| Compound | Symmetry | System | experiment | Theory | Volume per atom [Å^3/atom] |
|---|---|---|---|---|---|
| V6RuPd | Pm-3 | - | - | DFT (r2SCAN) | 13 |
| Pb3SnS4 | C2/m | -1.5% biaxial strain in the (001) plane | - | DFT (r2SCAN) | 26 |
| zinc chromium oxide (ZnCrO3) | R-3 | - | - | SevenNet-0 (machine-learned potential) | 10 |
| Nb-Sn compound NbSn2 | I4/mcm | - | NbSn2 (Fddd): volume = 22.19 Å³/atom (diffraction) | hybrid DFT (HSE06) | 22 |
| Rh-Zn-In compound Rh2ZnIn | P4/mmm | under biaxial strain of -1% in the (110) plane | - | hybrid DFT (HSE06) | 15 |
| magnesium cadmium mercury telluride (Mg2CdHgTe4) | I-4 | - | - | hybrid DFT (HSE06) | 35 |
| Ti-Hf-Nb-Ir compound TiHfNbIr | F-43m | - | - | SevenNet-0 (machine-learned potential) | 17 |
| BaMgB2O5 | C2 | -1% biaxial strain in the (100) plane | - | hybrid DFT (HSE06) | 13 |
| CsNaPdH2 | I4mm | +1.5% biaxial strain in the (001) plane | - | DFT-PBEsol | 22 |
| orthorhombic platinum monosilicide | Pnma | - | volume = 14.79 Å³/atom (diffraction) | DFT-PBEsol | 15 |
| SnGeO4 | Cmmm | under biaxial strain of +3% in the (001) plane | - | PET-OMat-S+D3(BJ) (machine-learned potential) | 11 |
| Ti3S3Se2Te | P3m1 | - | - | r2SCAN+rVV10 | 22 |
| NaAg3Br3I | P4/mmm | - | - | vdW-DF-cx | 25 |
| hafnium tin oxide (HfSnO4) | Cmmm | under biaxial strain of +0.5% in the (001) plane | - | DFT-PBEsol | 12 |
| VMoSi4C6 | P3m1 | - | - | DFT (r2SCAN) | 11 |
| lutetium copper oxide (LuCuO2) | R-3m | under biaxial strain of +1% in the (10-10) plane | - | DFT (r2SCAN) | 15 |
| Mo-Rh compound Mo3Rh | Immm | - | - | DFT (LDA) | 15 |
| KHF | C2/m | - | - | DFT (r2SCAN) | 18 |
| Li6SbAs | P4/mmm | 1 + 1 superlattice | - | PET-MAD-S 1.6+D3(BJ) (machine-learned potential) | 15 |
| Sc-Zr-In compound ScZrIn | P63/mmc | - | - | hybrid DFT (HSE06) | 23 |
| Sr-Hf-Ir-Al compound SrHfIrAl | F-43m | - | - | PET-MAD-S 1.6 (machine-learned potential) | 19 |
| AgHg2InSe2S2 | Fmm2 | - | - | hybrid DFT (HSE06) | 27 |
| InAlN2 | R-3m | - | - | DFT (LDA) | 10 |
| Ag2MgGeSe2Te2 | C2 | - | - | SevenNet-0 (machine-learned potential) | 30 |